DFT (PBEsol) gives CdIn2S4 in No. 82 a bulk modulus of 30 GPa. In experiments on CdIn2S4 (Fd-3m), the bulk modulus is 78 GPa (powder, high-pressure X-ray diffraction).

PET-OMat-S (machine-learned potential) predicts that VRh4 in No. 87 has a bulk modulus of 242 GPa.

PET-OMat-S (machine-learned potential) gives Hf2ScMn3Ge3 in No. 38 a bulk modulus of 118 GPa.

PET-MAD-S 1.6 (machine-learned potential) gives MgAuGaSe3 in Cm a bulk modulus of 49 GPa.

DFT (PBEsol) gives Mg2AuZn3 in No. 166 a bulk modulus of 89 GPa.

DFT (PBEsol) predicts that Fe2Co3Ni in No. 12 has a bulk modulus of 224 GPa.

SOGGA predicts that Cd2Sn2PAs3 in No. 5 has a bulk modulus of 59 GPa.

r2SCAN meta-GGA predicts that InAlO3 in No. 148 has a bulk modulus of 211 GPa.

DFT (PBEsol) gives SrCdH2O2F2 in No. 6 a bulk modulus of 69 GPa.

DFT (PBEsol) gives NbNiB in P-62m a bulk modulus of 273 GPa.

r2SCAN meta-GGA predicts that Ti2MoIr in No. 225 has a bulk modulus of 222 GPa.

DFT (PBEsol) gives rock-salt SnAs (at 2 GPa) a bulk modulus of 83 GPa.

DFT (PBEsol) gives In6P2As3Sb in No. 156 a bulk modulus of 56 GPa.

MACE-MPA-0 (machine-learned potential) gives K2AcYSe4 in No. 10 a bulk modulus of 32 GPa.

PET-MAD-S 1.6 (machine-learned potential) gives Hg2MgSTe2 in No. 8 a bulk modulus of 42 GPa.

DFT (PBEsol) predicts that Sc4Co in No. 87 has a bulk modulus of 66 GPa.

PET-OMAD-S (machine-learned potential) gives W2Ru3Al3 in No. 38 a bulk modulus of 228 GPa.

DFT (PBEsol) predicts that Y2Pt3CuAl2 in No. 156 has a bulk modulus of 127 GPa.

DFT (PBEsol) gives Ti3HfC3N in Amm2 a bulk modulus of 267 GPa.

r2SCAN meta-GGA gives CaIn4Bi2 in No. 12 a bulk modulus of 35 GPa.

PET-OMAD-S (machine-learned potential) gives RuGa2 in Fddd a bulk modulus of 165 GPa.

SevenNet-0 (machine-learned potential) gives LuInO2F2 in No. 7 a bulk modulus of 120 GPa.

DFT (PBEsol) gives Cu2Ag2SnSb in P4mm a bulk modulus of 99 GPa.

HSE06+D3(BJ) predicts that Sn2TiS3Se3 in P3m1 has a bulk modulus of 44 GPa.